Computed values

At the r2SCAN+D3(BJ) level, chalcopyrite CdSnP2 [I-42d] shows an average volume per atom of 25 Å³ per atom. At the mBEEF level, ScPdCdZn [F-43m, cubic] shows an average volume per atom of 17 Å³ per atom. At the PBEsol level, Cs3KAu2AsP [Pm] shows an average volume per atom of 33 Å³ per atom. At the PBEsol level, CsScS2 [P63/mmc, hexagonal] shows an average volume per atom of 25 Å³ per atom. According to PBEsol, Al5Zn [P-6m2, hexagonal] has an average volume per atom of 16 Å³ per atom. According to r²SCAN, Sc2ZnGeN4 [I-4, tetragonal] (+2.4% biaxial strain in the (110) plane) has an average volume per atom of 13 Å³ per atom. According to PBEsol, IrAsSe [P213] has an average volume per atom of 17 Å³ per atom. At the HSE06 level, NaGaIn2I6 [R-3] shows an average volume per atom of 40 Å³ per atom. At the optB88-vdW level, A-La2O3 (-1.5% uniaxial strain along [11-20]) shows an average volume per atom of 17 Å³ per atom. Experimentally, unstrained La2O3 (Ia-3) has a volume of 18.62 Å³/atom (diffraction). According to N12, PbHg5S2Te4 [P3m1, trigonal] has an average volume per atom of 34 Å³ per atom. According to r²SCAN, K2NaBi [P63/mmc, hexagonal] (-1% biaxial strain in the (0001) plane) has an average volume per atom of 39 Å³ per atom. At the PET-MAD-S 1.6 (machine-learned potential) level, Ag2CdGeS2Te2 [C2, monoclinic] shows an average volume per atom of 27 Å³ per atom.